DFT results

Compound & Symmetry & Case & Functional & V/N [Å3/atom] & observed \\
\hline
AlB2-type TiB2 & P6/mmm & - & PBEsol & 8.4 & volume = 8.55 Å³/atom (diffraction) \\
9R-zinc(II) sulfide & - & - & r2SCAN & 19.6 & ZnS (4-layer polytype, P63mc): volume = 19.81 Å³/atom (diffraction) \\
BaCaTaNbO$_6$ & F$\bar{4}$3m & +2% axial strain in the [001] direction & PBEsol & 13.3 & - \\
MoRu5 & Cmmm & - & r2SCAN & 13.9 & - \\
YLuTa$_2$O$_8$ & I$\bar{4}$ & - & PBEsol & 11.9 & - \\
Nb4W5 & C2/m & - & PET-OMat-S (machine-learned potential) & 17.0 & - \\
C$_6$F$_2$N$_4$S$_2$ & P2$_1$/c & at 6 GPa & r2SCAN+D3(BJ) & 11.2 & - \\
Pt$_5$Cd & Cmmm & - & SevenNet-l3i5 (machine-learned potential) & 16.3 & - \\
TaTi$_2$S$_2$Se$_4$ & Cm & - & r2SCAN+D3(BJ) & 21.1 & - \\
Sc$_8$Ru$_6$CoRh & Cmmm & - & r2SCAN & 16.2 & - \\
Ge$_2$HgS$_2$Te & P$\bar{3}$m1 & - & PBEsol & 21.6 & - \\
LaAuTe$_2$ & Pnnm & - & HSE06 & 35.0 & - \\